DFT results

Task: estimate the MACE-MPA-0 (machine-learned potential) result for tetragonal BaCdPF (space group P4/nmm) (+1.5% biaxial strain in the (001) plane).
Answer: volume per atom 23.7 A^3/atom

Q: What does DFT-r2SCAN give for trigonal TiWC (space group P3m1) (+2% biaxial strain in the (10-10) plane, other dimensions held)?
A: The mean density of states in a window of roughly ±0.2 eV centred on EF is 0.236 states/eV per atom, the average Fermi velocity is 2.307 10⁵ m/s, the strain energy is 17.68 meV per atom and the mean in-plane stress σ∥ (positive = tensile) is 10.97 GPa.

Task: estimate the r²SCAN+rVV10 result for tetragonal SrZrO3 (strontium zirconate) (space group P4mm).
Answer: calculated direct band gap 4.237 eV

Q: What does DFT-PBE give for tetragonal ScAu2 (space group I4/mmm)?
A: The volume per atom is 18.7 A^3/atom.

Q: What does PBE0 give for monoclinic ordered HfS0.25Se1.5Te0.25 (space group Pm) (+2.4% biaxial strain in the (001) plane)?
A: The calculated VBM–CBM gap is 1.27 eV.

In experiments on unstrained BaZrO3 (cubic perovskite, Pm-3m), the smallest direct gap is 5.3 eV (Gamma-Gamma).
Task: estimate the DFT-PBEsol result for cubic BaZrO3 (barium zirconate) (space group Pm-3m) (on the lattice of BaMoO3).
Answer: calculated direct band gap 3.324 eV

Q: What does DFT-PBE give for monoclinic CuCrOS (space group Pm) (+3.6% shear strain between [010] and [100])?
A: The magnetic moment is 0.00 Bohr magnetons per atom.

Task: estimate the EAM (force field) result for L12 Cu3Ag (space group Pm-3m) (-1% biaxial strain in the (001) plane).
Answer: min. optical phonon freq. at Γ (imag. as negative) 124.8 cm^-1

Task: estimate the DFT-PBEsol result for monoclinic ordered Si0.5Ge0.2Sn0.3 (space group Cm) (+2% biaxial strain in the (001) plane).
Answer: strain energy 6.977 meV per atom and mean in-plane stress σ∥ (positive = tensile) 2.317 GPa

Task: estimate the GLLB-SC result for monoclinic Mg3Be3Zn2S8 (space group C2/m) (at 8 GPa).
Answer: hole effective mass mh* harmonically averaged over directions 0.608 m_0

Task: estimate the GLLB-SC result for a sheet of Sn2SeTe (+2% biaxial strain in its plane) (remark: doubtful).
Answer: hole effective mass mh* harmonically averaged over directions 0.114 m_0

Experiment gives Co (P63/mmc) a volume of 11.07 Å³/atom (diffraction).
Task: estimate the DFT-PBEsol result for α-cobalt (space group P63/mmc).
Answer: volume per atom 10.4 A^3/atom

Q: What does DFT-PBE give for Ho3Ni3Sb4 (space group I-43d)?
A: The a-axis length is 9.453 Å.

Task: estimate the DFT (LDA) result for Ge9Si (space group R3m) (+2% uniaxial strain along [11-20], other dimensions held) (remark: doubtful: the gap is so narrow that the bands may be crossed or inverted).
Answer: calculated direct band gap 0.036 eV

Experiment gives Ca2FeMoO6 (P21/c) a volume of 11.52 Å³/atom (diffraction).
Q: What does PBE+U give for Ca2FeMoO6 (space group P21/c)?
A: The volume per atom is 12.1 A^3/atom.

Task: estimate the DFT (LDA) result for AuLi5Cl6 (space group R3).
Answer: formation energy from the elements -1.80 eV per atom

Task: estimate the PBE0@PBE result for MgZn5O6 (space group P31m) (+2% biaxial strain in the (10-10) plane, other dimensions held).
Answer: calculated direct band gap 3.442 eV

Q: What does MACE-MPA-0 (machine-learned potential) give for tetragonal ordered Ga0.75Al0.25As (space group I-42m) (+1% uniaxial strain along [100])?
A: The volume per atom is 23.6 A^3/atom.

Task: estimate the DFT (LDA) result for rhombohedral ScIn3O6 (space group R3) (remark: doubtful).
Answer: hole effective mass mh* harmonically averaged over directions 1.950 m_0

Q: What does DFT (LDA) give for CoPtNi2Si4 (space group Pm) (+2.4% biaxial strain in the (001) plane, other dimensions held)?
A: The mean density of states in a window of roughly ±0.2 eV centred on EF is 0.287 states/eV per atom, the strain energy is 19.61 meV per atom and the mean in-plane stress σ∥ (positive = tensile) is 10.07 GPa.

Q: What does DFT-PBEsol give for monoclinic ZrGeO4 (zirconium germanate) (space group P21/c)?
A: The electron effective mass is 0.53 m_0.

Task: estimate the DFT (LDA) result for Ni2Ag3Cu11 (space group P3m1).
Answer: theoretical density 9.912 g cm⁻³, average nearest-neighbor distance 2.495 Å, a-axis length 2.586 Å, unit cell dimension c 32.97 Å and average Ni-site bond length (12 nearest neighbors) 2.566 Å

Q: What does DFT-PBEsol give for PbSiGe2 (space group P-4m2)?
A: The formation energy from the elements is 0.21 eV per atom.

Q: What does DFT-PBEsol give for LiNaCo2O4 (space group C2/m) (remark: doubtful)?
A: The hole effective mass mh* harmonically averaged over directions is 4.103 m_0.

Q: What does DFT-PBE give for cubic ordered Sn0.5Si0.5O2 (space group F-43m) (remark: doubtful)?
A: The hole effective mass mh* harmonically averaged over directions is 2.542 m_0.

Task: estimate the DFT-PBEsol result for LaScTa2O8 (space group P2).
Answer: volume per atom 12.6 A^3/atom

Task: estimate the DFT-PBE result for CdHgZn2S4 (space group P3m1).
Answer: electron effective mass 0.10 m_0

Q: What does GLLB-SC give for monoclinic HfSn3S6Se2 (space group Cm)?
A: The hole effective mass mh* harmonically averaged over directions is 0.881 m_0.

In the lab, HfC (fcc, Fm-3m) shows a density of 12.67 g/cm³.
Task: estimate the DFT-PBE result for hexagonal HfC (hafnium carbide) (space group P63/mmc).
Answer: a-axis length 3.263 Å, unit cell dimension c 5.758 Å, theoretical density 11.92 g cm⁻³ and average nearest-neighbor distance 2.371 Å

Q: What does DFT-PBEsol give for MgP2O6 (space group P42/mnm)?
A: The volume per atom is 8.1 A^3/atom.

Task: estimate the DFT-r2SCAN result for a two-dimensional crystal of PdNb2Te6 (+0.75% biaxial strain in its plane).
Answer: electron work function 4.89 eV

Q: What does MACE-MPA-0+D3(BJ) (machine-learned potential) give for cubic ordered Cd0.5Hg0.5S (space group F-43m)?
A: The volume per atom is 25.7 A^3/atom.